Simulation summary

When RhZn<sub>3</sub> in I4/mmm, No. 139 is calculated with r²SCAN, the modulus of rigidity (G) is 58.1 GPa, the Young's modulus is 154 GPa, the Poisson's ratio ν is 0.33, the calculated density is 9.24 g/cm^3, the B is 151 GPa and the universal anisotropy factor A<sub>U</sub> is 1.7.
We ran r²SCAN on TiNi6Ga in P4/mmm and found that its product of resistivity and electron mean free path along the least favourable axis is 18.5 ×10⁻¹⁶ Ω m² and its transport spin polarisation is 0.0 %.
When Sr<sub>4</sub>Au<sub>3</sub>Sn in Pmm2, No. 25 is calculated with r²SCAN, the B<sub>0</sub> is 39 GPa.
When Y<sub>2</sub>Au<sub>3</sub>Al in Fmmm, No. 69 is calculated with r²SCAN, the imaginary part of the interband dielectric function at 0.5 eV is 60, the imaginary part of the interband dielectric function at 0.75 eV is 56, the imaginary part of the interband dielectric function at 1 eV is 34, the imaginary part of the interband dielectric function at 1.25 eV is 21, the imaginary part of the interband dielectric function at 1.5 eV is 14 and the imaginary part of the interband dielectric function at 2 eV is 11.
When GdNiGe<sub>2</sub> in Cmcm, No. 63 is calculated with r²SCAN, the B<sub>0</sub> is 108 GPa.
We ran HSE06 on Ca<sub>2</sub>Pt<sub>4</sub>Ge<sub>3</sub> in Cmce, No. 64 and found that its computed VBM–CBM gap is 0.00 eV.
We ran r²SCAN on YPt<sub>3</sub>B in P4mm, No. 99 and found that its product of resistivity and electron mean free path along the least favourable axis is 26.0 ×10⁻¹⁶ Ω m².
When 9R Na is calculated with r²SCAN, the cell volume per atom is 37.8 Å³ per atom. When Na (Im-3m) is measured, the volume is 37.98 Å³/atom (78 K, diffraction).
When SrPuGe in P4/nmm, No. 129 is calculated with r²SCAN, the density of states at the Fermi level is 1.01 per eV per atom.
When Cs3Cd2SnCl9 in P-3m1 is calculated with r2SCAN+rVV10, the m<sub>h</sub>* (ab plane) is 0.71 m₀ and the m<sub>h</sub>* (∥ c) is 1.0 m₀.
When ZrPt<sub>9</sub>Ga<sub>2</sub> in P4/mmm, No. 123 is calculated with r²SCAN, the density of states at the Fermi level is 0.59 per eV per atom.
We ran r²SCAN on V<sub>3</sub>NiAu in I4mm, No. 107 and found that its average atomic basin volume of vanadium from Bader analysis is 11.8 Å3, its average atomic basin volume of nickel from Bader analysis is 12.9 Å3 and its average atomic basin volume of gold from Bader analysis is 19.4 Å3.
When Ti<sub>3</sub>Zn<sub>3</sub>N in Fd-3m, No. 227 is calculated with r²SCAN, the average atomic basin volume of titanium from Bader analysis is 10.8 Å3, the average atomic basin volume of zinc from Bader analysis is 16.1 Å3 and the average atomic basin volume of nitrogen from Bader analysis is 11.9 Å3.
When Sr2La4Mg2RuO12 in I4/mmm is calculated with r²SCAN, the ⟨q<sub>Bader</sub>⟩(Sr) is 1.58 e, the ⟨q<sub>Bader</sub>⟩(La) is 2.10 e, the ⟨q<sub>Bader</sub>⟩(Mg) is 1.74 e, the ⟨q<sub>Bader</sub>⟩(Ru) is 1.81 e and the ⟨q<sub>Bader</sub>⟩(O) is -1.40 e.
We ran r²SCAN on La<sub>2</sub>RhGe<sub>3</sub> in Pmm2, No. 25 and found that its reflectance at a wavelength of 450 nm is 47 %, its reflectance at a wavelength of 550 nm is 53 %, its reflectance at a wavelength of 633 nm is 52 % and its reflectance at a wavelength of 650 nm is 53 %.
When MgHf4Rh5 in P4/mmm is calculated with r²SCAN, the position of the reflectivity dip is 440 nm and the reflectance at the local minimum of the reflection spectrum is 34 %.
When FrBiSe<sub>2</sub> in R-3m, No. 166 is calculated with r2SCAN+rVV10 shifted to the HSE06 gap, the ordinary refractive index at 589 nm is 3.72 and the refractive index for 589 nm light polarised parallel to the c-axis is 3.21.
We ran r²SCAN on RuSeS in Pmn2<sub>1</sub>, No. 31 and found that its elastic stiffness C11 is 274 GPa, its elastic stiffness C12 is 125 GPa, its elastic stiffness C13 is 62.8 GPa, its elastic stiffness C22 is 250 GPa, its elastic stiffness C23 is 63.5 GPa and its elastic stiffness C33 is 367 GPa.
We ran r2SCAN+rVV10 on Cs<sub>2</sub>B<sub>12</sub>Br<sub>12</sub> in R-3, No. 148 and found that its average atomic basin volume of cesium from Bader analysis is 38.7 Å3, its average atomic basin volume of boron from Bader analysis is 6.1 Å3 and its average atomic basin volume of bromine from Bader analysis is 37.9 Å3.
We ran r2SCAN+U on MgFeAlO<sub>4</sub> in Imma, No. 74 and found that its effective electron mass in the a direction is 16 m₀ and its electron effective mass along b is 19 m₀.
We ran r2SCAN+U on Cr3W(PO4)6 in P1 and found that its absolute value of the spin moment μ<sub>S</sub> at the Cr site (SOC included) is 1.77 Bohr magnetons and its net spin magnetic moment including spin–orbit interaction is 6.00 μB per formula unit.
We ran r²SCAN on Li<sub>2</sub>CuPtO<sub>4</sub> in P2/m, No. 10 and found that its ΔH<sub>f</sub> is -1.27 eV per atom.
When Li<sub>6</sub>Y(BO<sub>3</sub>)<sub>3</sub> in P2<sub>1</sub>/c, No. 14 is calculated with r2SCAN shifted to the HSE06 gap, the long-wavelength refractive index is 1.61, the high-frequency dielectric constant ε<sub>∞</sub> is 2.61, the real refractive index (589 nm) is 1.63, the birefringence in the long-wavelength limit is 0.056, the birefringence value (Δn) at λ = 589 nm is 0.058 and the Abbe number is 67.
We ran r²SCAN on CsLiTiS<sub>3</sub> in Cmcm, No. 63 and found that its m<sub>h</sub>* (∥ c) is 0.50 m₀, its hole eff. mass (b direction) is 1.2 m₀ and its hole effective mass along the a axis is 14 m₀.